Calculated properties

crystal, symmetry, system, functional, remark, result, measured
Mg2GeO4, Fd-3m, +2.25% biaxial strain in the (001) plane, DFT-r2SCAN, doubtful, hole eff. mass (directional harmonic avg.) 0.959 m_e, -
zinc telluride, -, ε_biax = -0.5% in the (001) plane, Stillinger-Weber (force field), -, strain-induced change in total energy 0.305 meV atom⁻¹; average in-plane stress (tensile positive) -0.344 GPa, -
tetragonal ordered Ga0.5Al0.5P, P-4m2, ε_biax = +2.4% in the (110) plane, optB88-vdW, -, hole eff. mass (directional harmonic avg.) 0.244 m_e; strain-induced change in total energy 9.372 meV atom⁻¹; average in-plane stress (tensile positive) 2.849 GPa, -
cubic zirconium monophosphide, Fm-3m, -, DFT (LDA), -, mean density of states in a window of roughly ±0.2 eV centred on EF 0.431 states/eV per atom; avg. Fermi velocity vF 8.259 10⁵ m/s, -
half-Heusler HfPtGe, -, -, DFT-PBE, doubtful: it includes the strain energy of another functional's geometry, heat of formation -0.98 eV/atom, -
GeSiC2, R3m, -, DFT-PBE, doubtful: it includes the strain energy of another functional's geometry, heat of formation 0.29 eV/atom, -
zinc-blende Si0.5Ge0.5, -, ε_biax = +0.5% in the (001) plane, PET-OMat-S (machine-learned potential), -, strain-induced change in total energy 0.364 meV atom⁻¹; average in-plane stress (tensile positive) 0.604 GPa, -
cubic hafnium metal, Fm-3m, -, SCAN, -, mean density of states in a window of roughly ±0.2 eV centred on EF 1.378 states/eV per atom; avg. Fermi velocity vF 4.823 10⁵ m/s, -
LiYS2, R-3m, on the lattice of LiYSe2, r2SCAN+rVV10, -, calculated smallest direct gap 3.523 eV, -
cubic BaSnO3, Pm-3m, -, PET-OMAD-S (machine-learned potential), -, lowest optical-branch frequency at the BZ center (negative for an imaginary mode) 120.0 1/cm, -
antifluorite dimagnesium stannide, Fm-3m, ε_biax = -1.5% in the (001) plane, WC+SOC, -, mean density of states in a window of roughly ±0.2 eV centred on EF 0.089 states/eV per atom, -
B2 MgAg, Pm-3m, -, DFT-PBEsol, -, Debye temperature ΘD from the average sound velocity 283.9 K, -
hexagonal InGaO3, P63/mmc, -, DFT-PBEsol, without LO-TO splitting, highest-frequency Γ mode without LO–TO splitting 648 1/cm, -
tetragonal ordered Na0.5Li0.5Br, P4/mmm, -, SCAN, -, calculated VBM–CBM gap 5.33 eV, -
trigonal TiSiC2, P3m1, -, MACE-MPA-0 (machine-learned potential), -, average volume per atom 11.7 A^3/atom, -
BeSO4, I-4, -, DFT-r2SCAN, -, a 4.492 angstrom; c lattice constant 6.911 angstrom; ρ 2.502 g/cm3; average nearest-neighbor distance ⟨dNN⟩ 1.493 angstrom, "a = 4.49, c = 6.9 Å (diffraction), density = 2.443 g/cm³ (tetragonal)"
WMo2, P-3m1, -, DFT (LDA), -, mean density of states in a window of roughly ±0.2 eV centred on EF 0.555 states/eV per atom; avg. Fermi velocity vF 7.767 10⁵ m/s, -
trigonal ordered Mg0.5Zn0.5Se, P3m1, ε_biax = -1.5% in the (0001) plane, revTPSS, -, average volume per atom 24.1 A^3/atom, -
rhombohedral TiMoC, R3m, fixed TiTaC cell, DFT-PBEsol, -, "bulk resistivity × MFP, basal plane 15.09 10⁻¹⁶ Ω m²; product of resistivity and electron mean free path along the c direction 12.20 10⁻¹⁶ Ω m²", -
tetragonal TiSi3C4, P-4m2, ε_biax = +2% in the (001) plane, HSEsol, -, calculated VBM–CBM gap 1.85 eV, -
hexagonal LiBaAs, P-6m2, -, DFT (LDA), -, CBM effective mass 0.12 m_e, -
orthorhombic LaPd, Cmcm, -, vdW-DF2, -, average volume per atom 28.3 A^3/atom, -
ilmenite-type magnesium titanium trioxide, -, -, DFT (LDA), -, calculated VBM–CBM gap 3.64 eV, band gap = 3.7 eV (298 K)
hexagonal Y3ScB8, P6/mmm, -, DFT-PBEsol, -, elastic stiffness c33 349.9 GPa; elastic stiffness c44 171.8 GPa; highest Γ-point phonon frequency of the simulation cell 721.0 1/cm; enthalpy of mixing ΔH_mix from the P6/mmm end members YB2 and ScB2 19.41 meV atom⁻¹; ν (Hill average) 0.144; longitudinal sound velocity vl (polycrystalline) 9.064 km/s, -